formula; space group; system; functional; remark; result; measured
spinel-type lithium molybdate; -; -; PBEsol; without LO-TO splitting; ω_max(Γ) 891 cm^-1; -
PtAg; R-3m; in the unit cell of PtCu; MACE-MPA-0 (machine-learned potential); -; softest optical mode frequency at q = 0 (negative if unstable) 119.9 cm^-1; -
A15 V3Co; -; -; vdW-DF-C09; -; DOS near EF (about ±0.2 eV) 0.768 states/eV per atom; -
rock salt niobium carbide; Fm-3m; at 7.5 gigapascals; PBE; without LO-TO splitting; ω_max(Γ) 543 cm^-1; NbC (Fm-3m) at ambient pressure: zone-centre TO phonon 17 THz, or 567 cm⁻¹ (zone-centre optical mode, TO and LO not distinguished)
antifluorite sodium telluride; -; -; PBEsol on HSE06 bands + spin-orbit coupling; -; 300 K electron mobility averaged over x, y and z 133.3 cm² V⁻¹ s⁻¹; -
AuCuSn2; P-3m1; -; revPBE; -; average volume per atom 22.2 Å3/atom; -
Cu3LaAl2O6; C2/m; -; PBEsol; -; average volume per atom 12.1 Å3/atom; -
ScAuGe; P63mc; at 10 gigapascals; WC; doubtful; DOS near EF (about ±0.2 eV) 0.197 states/eV per atom; -
half-Heusler HfPtGe; F-43m; -; LDA; -; bulk modulus B0 175 GPa; -
antifluorite lithium sulfide; -; -; HSE06@PBE; -; calculated band gap 4.31 eV; -
NaCl-type yttrium monosulfide; -; +2% uniaxial strain parallel to [110]; PBEsol; -; "DOS near EF (about ±0.2 eV) 0.434 states/eV per atom; average band velocity magnitude at EF 8.942 10⁵ m/s; direction-averaged Drude plasma frequency 6.904 eV; product of resistivity and electron mean free path, averaged over directions 9.908 10⁻¹⁶ Ω m²; energy difference ΔE with respect to the unstrained lattice 1.703 meV/atom; σ (uniaxial, tension positive) 1.548 GPa"; -
γ-TiCu; P4/nmm; at 4.5 gigapascals; EAM (force field); -; average volume per atom 14.3 Å3/atom; TiCu (P4/nmm) at ambient pressure: volume 14.22 Å³/atom (diffraction)